Au6RhZr2 (C2/m, no. 12), (100) facet, 12.0 Å film by TASK → vacuum work function 4.0 eV
Ba3PtSr2, slab cut parallel to the (100) plane, about 9 Å thick (on the ordered crystal's own axes) by DFT (r2SCAN) → vacuum work function 2.5 eV
CuLaZr (Cmcm, no. 63), (001) facet, 4.9 Å film by r²SCAN+D3(BJ) → vacuum work function 3.0 eV
hcp tin (P6_3/mmc, no. 194), (11-20) facet, 10.1 Å film by DFT (r2SCAN) → vacuum work function 4.0 eV [expt.: Sn (I41/amd): work function = 4.5 eV]
TiZn3Zr2, slab cut parallel to the (101) plane, about 12 Å thick ({310} on the underlying cubic axes), with Mg for the outermost Zn by DFT (r2SCAN) (remark: doubtful: the cells may be in different spin or electronic states, so their differences needn't come from the stated change) → vacuum work function 3.3 eV
Ta5Mo (P4/mmm), (110) surface, 6.9 Å film by hybrid DFT (HSE06) → vacuum work function 4.9 eV
S5Sc6 (C2/m, no. 12), (110) facet, 5.2 Å film by DFT-PBEsol → vacuum work function 2.9 eV
Ag3Zn4Al4 (P-1), (100) surface, 4.7 Å film by r²SCAN+SOC → vacuum work function 4.3 eV
CuGeSiTi (P4/nmm, no. 129), (100) facet, 3.6 Å film by hybrid DFT (HSE06) (remark: doubtful) → vacuum work function 4.0 eV
Ag2Au5 (C2/c, no. 15), (110) facet, 9.3 Å film by hybrid DFT (HSE06) → vacuum work function 4.9 eV
CaRhN (P4/mmm), (110) surface, 12.6 Å film by DFT (r2SCAN) (remark: doubtful) → vacuum work function 3.5 eV
Sn3CuO4 (Amm2), sheet, 1 layer by r²SCAN+rVV10 (remark: doubtful) → vacuum work function 4.8 eV
CuGe4La2Pt (Amm2, no. 38), (010) facet, 4.3 Å film by DFT (r2SCAN) → vacuum work function 3.5 eV
C4Si2TiW (P3m1, no. 156), (11-20) facet, 7.9 Å film by r²SCAN+SOC → vacuum work function 4.2 eV
MoNb5W4 (P4/mmm, no. 123), (110) facet, 4.5 Å film by vdW-DF2 → vacuum work function 4.7 eV
Cu4Pt3 (I4/mmm, no. 139), (001) facet, 12.1 Å film by HSEsol → vacuum work function 5.8 eV
AuNb2, slab cut parallel to the (100) plane, about 8 Å thick, with Ta for the outermost Nb by AM05 → vacuum work function 3.3 eV
AgAuMg2 (Fm-3m, no. 225), (110) facet, 4.6 Å film by r²SCAN+SOC → vacuum work function 3.8 eV
Nb2TiC3 (C2/m), (010) surface, 14.0 Å film by DFT-PBEsol → vacuum work function 3.9 eV
CaMg2Rh (Pnma, no. 62), (010) facet, 7.8 Å film by optPBE-vdW → vacuum work function 3.4 eV
TiV (P4/nmm, no. 129), (001) facet, 19.3 Å film by HISS → vacuum work function 3.3 eV
AgPd2Sc4 (R-3m, no. 166), (0001) facet, 22.2 Å film by DFT (r2SCAN) → vacuum work function 2.7 eV
YZnZr2 (P4mm, no. 99), (110) facet, 9.3 Å film by hybrid DFT (HSE06) → vacuum work function 3.3 eV
CHf3Sb (Cmcm, no. 63), (100) facet, 7.0 Å film by DFT-PBEsol → vacuum work function 3.4 eV
As2HfNi2 (P-3m1, no. 164), (11-20) facet, 7.9 Å film by r²SCAN+rVV10 → vacuum work function 4.7 eV
LaPd4Sn2 (P4_2/mnm, no. 136), (001) facet, 10.6 Å film by DFT (r2SCAN) → vacuum work function 4.1 eV
AuCu2 (I41/amd), (001) surface, 11.5 Å film by HISS (remark: doubtful: the k-mesh, or the interpolation on it, may be too coarse) → vacuum work function 4.8 eV
Ni5In3Sn2 (Cmcm), (010) surface, 12.7 Å film by r²SCAN+rVV10 → vacuum work function 4.7 eV
InPt5 (Cmmm, no. 65), (010) facet, 11.9 Å film by hybrid DFT (HSE06) → vacuum work function 5.5 eV
Cu8Si (I4/mmm), (100) surface, 15.0 Å film by DFT-PBEsol → vacuum work function 4.4 eV
AuO (I41/a), (110) surface, 12.0 Å film by DFT (r2SCAN) → vacuum work function 6.2 eV
1T-palladium diselenide, (11-20) facet, 7.5 Å film by DFT (LDA) → vacuum work function 5.0 eV [expt.: PdSe2 (puckered pentagonal layered, Pbca): work function = 4.88 eV (film, 20 layers, Kelvin probe force microscopy)]